Simulation summary

When Zr3Fe [Cmcm, orthorhombic] is calculated with DFT-PBEsol, the calculated VBM–CBM gap is 0.0 eV.

When nickel niobate (NiNb2O6) [P42/mnm, tetragonal] is calculated with r²SCAN+DMFT at 600 K, paramagnetic, the maximum DMFT instantaneous local moment √⟨m_z²⟩ is 1.89 μB, the maximum persistent local magnetic moment along one axis in the paramagnetic state (DMFT) is 1.85 μB and the paramagnetic DFT+DMFT gap is 3.11 eV. Experimentally, NiNb2O6 (columbite-type orthorhombic, Pbcn) has a band gap of 2.2 eV.

We ran hybrid DFT (HSE06) on BaGd2O4 [Pnma] and found that its calculated minimum direct energy gap is 4.68 eV.

When spinel mercury chromite is calculated with r²SCAN+U, the cell volume per atom is 12 Å³ per atom. When it is measured, the volume is 11.53 Å³/atom (293 K, diffraction).

When MgZr2O5 [Cmcm, orthorhombic] is calculated with diffusion Monte Carlo on cohesion (with LDA's fixed nodes, against r²SCAN), the DMC correction to the cohesive energy is 0.03 eV/atom.

We ran DFT (r2SCAN) on ramsdellite manganese dioxide [Pnma, orthorhombic] and found that its bulk modulus is 154 GPa. Experimentally, MnO2 (phase not stated) has a bulk modulus of 340 GPa (polycrystal, adiabatic, Birch-Murnaghan fit, initial density 4.31 g/cm3, shock-wave Hugoniot).

When CrOF [Pmmn, orthorhombic] is calculated with r²SCAN+U+rVV10, the crystallographic density D_x is 4.50 g cm⁻³ and the ΔE vs. competing phases is 43 meV per atom.

We ran r²SCAN+U+rVV10 on LiV3O6 [P1] and found that its crystallographic density D_x is 4.38 g cm⁻³ and its ΔE vs. competing phases is 31 meV per atom.

When rocksalt scandium monosulfide [Fm-3m, cubic] is calculated with DFT (r2SCAN), the formation energy is -2.1 eV/atom. In the lab, it shows a formation enthalpy of -413 kJ/mol (powder, 298 K, mass-loss Knudsen effusion).

When the (01-12) Ag6NiF12 surface [R-3, rhombohedral] is calculated with DFT (r2SCAN), the workfunction is 6.6 eV.

We ran DFT (r2SCAN) on the (111) Mn2Fe3Al surface [Cmmm, orthorhombic] and found that its surface energy is 2.3 J/m^2.

When Tl2Ag2GeTe4 [Fmm2, orthorhombic] is calculated with vdW-DF-cx, the cell volume per atom is 29 Å³ per atom.